formula & space group & system & method & remark & result & experiment \\
\hline
bismuth scandate (BiScO$_{3}$) & I4/mcm, tetragonal & - & PBEsol & - & calculated bandgap energy 0.9 eV & - \\
rutile SnO2 & P42/mnm & - & r2SCAN & - & volume 12 A^3/atom & volume 11.91 Å³/atom (diffraction) \\
marcasite-type ruthenium diantimonide & - & +1.5% biaxial strain in the (100) plane & PET-OMat-S (machine-learned potential) & - & lowest optical-branch frequency at the BZ center (negative for an imaginary mode) 87.98 cm^-1 & - \\
CuGaOSe & R3m, rhombohedral & - & revPBE & doubtful: it includes the strain energy of another functional's geometry & heat of formation -0.5 eV/atom & - \\
SnSi2CGe2 & Imm2 & +1.2% biaxial strain in the (100) plane & MACE-MPA-0 (machine-learned potential) & - & volume 20 A^3/atom & - \\
Ti3Pt3Ge2Si & P3m1 & -1% biaxial strain in the (0001) plane & PBE+SOC & - & calculated minimum vertical band gap 1.208 eV & - \\
spinel MgIn2O4 & Fd-3m & - & MACE-MPA-0 (machine-learned potential) & - & heat of formation -2.0 eV/atom & - \\
WPdSi & Cm & - & revTPSS & - & calculated bandgap energy 0.0 eV & - \\
K$_{5}$CuSe$_{3}$ (potassium copper selenide) & P$\bar{6}$2m, hexagonal & - & SevenNet-l3i5 (machine-learned potential) & - & C$_{11}$ 28.35 GPa; C$_{12}$ 26.23 GPa; C$_{13}$ 2.38 GPa; C$_{33}$ 40.04 GPa; C$_{44}$ -2.37 GPa & - \\
SnPt2SSe5 & - & sheet, -0.5% uniaxial strain in its plane, at right angles to a shortest lattice vector & PBEsol & - & calculated minimum vertical band gap 1.327 eV & - \\
ordered Zr$_{0.5}$Ti$_{0.5}$Si & P2$_{1}$/m, monoclinic & - & PBEsol & - & DOS within ~0.2 eV of E$_{F}$ 0.290 states/eV per atom & - \\
AlB2-type scandium diboride & P6/mmm, hexagonal & +2% uniaxial strain along [11-20] & SevenNet-l3i5 (machine-learned potential) & - & volume 10 A^3/atom & unstrained ScB2 (P6/mmm): volume 10.08 Å³/atom (diffraction) \\
In$_{3}$Cu$_{5}$O$_{4}$ (indium copper oxide) & Pm, monoclinic & at 4 GPa & PBEsol & - & volume 14 A^3/atom & - \\
C$_{2}$SbTa & P3m1, trigonal & - & optB88-vdW & - & calculated bandgap energy 0.0 eV & - \\
niobium disulfide (NbS$_{2}$) & - & 2D form, +3% uniaxial strain in its plane, at right angles to a shortest lattice vector & LDA & - & work function Φ 6.4 eV & - \\
CsLuC2O6 & C2/c & +2% uniaxial strain along [100] & r2SCAN+D4 & - & average electron effective mass 1.05 m0 & - \\